DFT results

HSE06+D3(BJ) predicts that a freestanding sheet of Nb3Te2 [I4/mmm, tetragonal] (1L nanosheet) (remark: doubtful: it includes the strain energy of another functional's geometry) has a formation energy of -0.26 eV/atom.
DFT-HSE06 predicts that Al substituting for Zn (site 4 of 4) in MgZn2O3 [Pm] (1 in 16) has a theoretical widest gap near the Fermi level of 3.040 eV and a theoretical gap between filled and empty levels of 0.000 eV. Experimentally, MgZn2O3 (alloy, P63mc) has a band gap of 3.99 eV (film, optical transmission).
DFT-PBEsol gives a neutral Se vacancy (site 2 of 4) in Hg3Zn5S4Se4 [Pm] (32-atom cell, from the pure elements) a formation energy of 1.73 eV.
SOGGA predicts that a freestanding sheet of UWO4F4 has a work function of 7.90 eV.
DFT-HSE06 gives a substitutional Zn impurity at the Ta site in wolframite-type gallium tantalate [P2/c, monoclinic] (1/4 substitution) (remark: doubtful: it includes the strain energy of another functional's geometry) a substitution energy of 11.96 eV.
r2SCAN+rVV10 gives N substituting for O (site 4 of 4) in SrVSi2O7 [Cmcm] (1 in 28) (remark: doubtful: it includes the strain energy of another functional's geometry) a substitution energy of 3.77 eV.
DFT-HSE06 predicts that the neutral S self-interstitial in La2NiS [Cmcm, orthorhombic] (supercell size: 32 atoms) has a density of states within about 0.4 eV of the Fermi level of 0.511 states/eV per atom.
SevenNet-0 (machine-learned potential) gives La5Lu3Si8O28 [P1, triclinic] a volume of 13.2 Å³/atom.
r2SCAN+D3(BJ)-ATM predicts that a neutral O vacancy (site 5 of 9) in La2Y3LuO9 [P3m1] (45-atom cell) has a theoretical widest gap near the Fermi level of 2.635 eV and a theoretical gap between filled and empty levels of 1.400 eV.
DFT-PBEsol predicts that Li2TlAsI6 [R-3, rhombohedral] (remark: without LO-TO splitting) has a highest zone-center phonon of 250 cm-1.
DFT-HSE06 predicts that Ag4SiSe4(0 1 0) surface [Cm, monoclinic] (8.8 Å thin film) has a theoretical band gap of 0.88 eV.
r2SCAN-L gives a neutral Sb-on-Pd antisite defect (site 1 of 4) in Nb2Pd9Sb [P4/mmm, tetragonal] (24-atom supercell, referenced to the pure elements) (remark: doubtful: it includes the strain energy of another functional's geometry) a formation energy of 2.12 eV.
HSEsol gives In2Cu2Sn(0 0 1) surface [C2/c, monoclinic] (5.7 Å thin film) a density of states within about 0.2 eV of the Fermi level of 0.345 states/eV per atom.
PET-OMAD-S (machine-learned potential) gives a neutral vacancy on the Au sublattice in Pd5AuAs [P4/mmm, tetragonal] (28-atom supercell, referenced to the pure elements) a formation energy of 1.90 eV.
PET-OMat-S (machine-learned potential) predicts that Co4Pd3Pt [Cm] has a shear modulus (Hill average) of 63.37 GPa, a Young's modulus (Hill average) of 169.5 GPa, a highest zone-centre vibration of the computed cell of 254.6 cm⁻¹, a Poisson's ratio (Hill average) of 0.337, a longitudinal speed of sound in a polycrystal of 4.707 km/s and a transverse speed of sound in a polycrystal of 2.332 km/s.
DFT-r2SCAN gives Co6Al3Ga5 [Pm] (remark: doubtful) an energy of mixing from Co3Ga4 and Co3Al4 in the R-3m structure of -8.278 meV/atom.
DFT-PBEsol gives CuAgSn8 [C222, orthorhombic] a formation energy of -0.02 eV/atom.
DFT-HSE06 gives Cr4AgZnS8 [I-4m2, tetragonal] a density of states within about 0.4 eV of the Fermi level of 0.245 states/eV per atom, a spin polarisation near the Fermi level of 58.45 % and a largest spin moment on one atom of 2.906 μB.
r2SCAN+rVV10 predicts that a substitutional vanadium impurity at the Ti site in Ba3HfTi2O9 [P-3m1, trigonal] (1/4 substitution) has a net spin moment of the cell of 1 μB and a largest spin moment on one atom of 0.852 μB.
MS1 gives PdCuAg3Au3 [C2, monoclinic] a density of states within about 0.4 eV of the Fermi level of 0.328 states/eV per atom.
BEEF-vdW gives NiAu2Ga2 [P3m1] a density of states within about 0.4 eV of the Fermi level of 0.408 states/eV per atom.
DFT-r2SCAN predicts that the (100) surface of MgTiZn [P4/nmm] (7.9 Å film) has a theoretical band gap of 0.00 eV.
DFT-r2SCAN predicts that a slab cut parallel to the (11-20) plane of LaIrAs2 (~10 Å thick, indexed on the ordered crystal's axes, outermost La replaced by Y) has a theoretical band gap of 0.00 eV.
DFT-r2SCAN predicts that a substitutional Au impurity at the Ir site (next to 10 Ir and 2 Rh) in Ir7Rh [Fm-3m, cubic] (1/28 substitution) has a density of states within about 0.4 eV of the Fermi level of 0.941 states/eV per atom.